Calculated properties

Calculations on Co5Ru in Amm2 with r2SCAN with spin–orbit coupling yield a local orbital moment on Ru for spin quantisation along the a axis of 0.006 μB and a Ru orbital moment for magnetization along the b axis of 0.017 μB.

With r²SCAN, we obtain for tetragonal Ag1 Fe2 Hf3 in P4/mmm a mean spins by Hirshfeld partitioning (Fe) of 1.30 μB.

Calculations on an In-on-N antisite in hexagonal indium nitride (chemical potential limit: equilibrium with host decomposition phases) with r2SCAN with HSE06 band edges (remark: further charges may be stable) yield a defect formation energy of the +4 charge state for EF at the valence band edge of 0.30 eV, a defect formation energy of the +3 charge state for EF at the valence band edge of 0.90 eV and a defect formation energy of the +2 charge state for EF at the valence band edge of 1.54 eV.

Calculations on interstitial Ag in amorphous LaAlO3 (mean over sites) with HSE (remark: this method failed its lab check; a learned potential made the glass) yield a transition level ε(3+/+) measured from the VBM of 0.98 eV and a transition level ε(3+/+) measured down from the CBM of 4.29 eV.

Calculations on a Cl-on-O antisite in orthorhombic Ba1 Cl1 O2 Sb1 in Cmcm (at the defect's most favorable μ limit) with r2SCAN with HSE06 band edges yield a defect formation energy of the +1 charge state for EF at the valence band edge of 0.24 eV.

Calculations on the 197Au Mössbauer spectrum of NiAuAs2 in P-3m1 with r²SCAN yield an Au Mössbauer ΔEQ of -1.80 mm/s, a gold electric field gradient (Vzz) of -16.9 ×10²¹ V/m² and an asymmetry parameter η of the Au EFG tensor of 0.00.

Calculations on monoclinic Ag1 Hg1 Te2 Tl1 in C2/m with r2SCAN+rVV10 yield an absolute value of eQV_zz/h at the mercury nucleus of 478 MHz and a highest Hg NQR frequency of 240 MHz.

Calculations on hexagonal gallium(II) sulfide (GaS) in P6̄m2 with r2SCAN with spin–orbit coupling yield a ratio of a-axis electrical conductivity to relaxation time at 900 K without doping of 6.6e-05 ×10¹⁸ per Ω m s and a relaxation-time-normalized electrical conductivity of the undoped crystal parallel to the c axis at 900 K of 0.00012 ×10¹⁸ per Ω m s.

Calculations on BaAu2ZnAl in I-4m2 with r²SCAN yield a gold electric field gradient (Vzz) of 9.76 ×10²¹ V/m² and an asymmetry parameter η of the Au EFG tensor of 0.63.

Calculations on hexagonal lanthanum bromide (structure from r2SCAN with the rVV10 vdW correction) with G0W0 from PBE yield a calculated energy gap of 5.42 eV. Measurements on it find a band gap of 5.9 eV.

With r2SCAN with spin–orbit coupling, we obtain for tetragonal Ga1 Ge1 Ni6 in P4/mmm a magneto-crystalline anisotropy energy density K_MCA of 0.0093 MJ/m³ and a magnetic anisotropy ΔE of 0.0009 meV per magnetic atom.

Calculations on hexagonal La6 Sn2 Zn1 in P6̄2m with r²SCAN yield a Curie temperature TC of 135 K, a T_MFA of 189 K, a Curie-Weiss temperature θCW of 189 K and an energy width of the spin-wave spectrum of 194 meV.